According to DFT-HSE06, a (100) slab of CaBe2Ge2-type CeNi2As2 (8.3 Å thick film) has a theoretical band gap of 0.00 eV. At the DFT-HSE06 level, a (10-10) slab of Hf3Ti2In3 in P6_3/mcm (14.2 Å thick film) shows a theoretical band gap of 0.00 eV. According to MS1, ordered Cd0.5Zn0.5S0.5Se0.5 in Pmn2_1 has a theoretical band gap of 1.63 eV. Experiment gives Cd0.5Zn0.5S0.5Se0.5 (wurtzite, P63mc) a band gap of 2.45 eV (film, 300 K, optical transmission). At the DFT-HSE06 level, a (11-20) slab of CaZnSbH in R-3m (6.5 Å thick film) shows a theoretical band gap of 1.31 eV. According to DFT-HSE06, a (100) slab of SrMgPd in Pnma (7.5 Å thick film) has a theoretical band gap of 0.00 eV. According to DFT-HSE06, RuFeP4 in P2/m has a theoretical band gap of 1.14 eV. At the r2SCAN+D3(BJ) level, zincblende InP shows a theoretical band gap of 1.01 eV. Measurements on it find a band gap of 1.35 eV (sphalerite, at Γ). At the HSEsol level, the (11-20) surface of AlSiCN in P3m1 (9.3 Å film) shows a theoretical band gap of 3.10 eV. At the DD-RSH-CAM level, Cs4PdPtTe4 in C2/m shows a theoretical band gap of 1.63 eV. According to DFT-HSE06, a (100) slab of Hf2PdSi2 in C2/m (8.9 Å thick film) has a theoretical band gap of 0.00 eV. According to HISS, the (11-20) surface of In4P3As in P3m1 (4.2 Å film) has a theoretical band gap of 2.86 eV. At the rMS-RPBEl level, Cs4H2FBr in Pmmm shows a theoretical band gap of 3.50 eV. At the DFT-PBEsol level, Gd3GaO in Pm-3m shows a theoretical band gap of 0.00 eV. At the DFT-HSE06 level, a (100) film of NbRh5 (about 8 Å thick, with Ta for the outermost Nb) shows a theoretical band gap of 0.00 eV. According to DFT-HSE06, PdSn4 in P4/nbm has a theoretical band gap of 0.00 eV. At the DFT-HSE06 level, a (11-20) slab of LiBa2CuP2 in P-6m2 (8.6 Å thick film) shows a theoretical band gap of 1.43 eV. At the HISS level, PtAgCu2 in P4/mmm shows a theoretical band gap of 0.00 eV. At the DFT-HSE06 level, KScSe2 in R-3m shows a theoretical band gap of 2.33 eV. At the DFT-PBEsol level, a (11-20) slab of Sc4PtNi3 in R-3m (8.9 Å thick film) shows a theoretical band gap of 0.00 eV. According to HSE12s, a (001) slab of ZrGa2Al3 in C2/c (3.9 Å thick film) has a theoretical band gap of 0.00 eV. At the TASK level, SrGa2Al in Pnma shows a theoretical band gap of 0.00 eV. According to HISS, a (100) slab of RbAuSe in Cmcm (13.5 Å thick film) has a theoretical band gap of 2.90 eV. According to DFT-HSE06, SnGeS2 in P21/c has a theoretical band gap of 1.52 eV. According to mBEEF, BaAg5Zn2 in Immm has a theoretical band gap of 0.00 eV.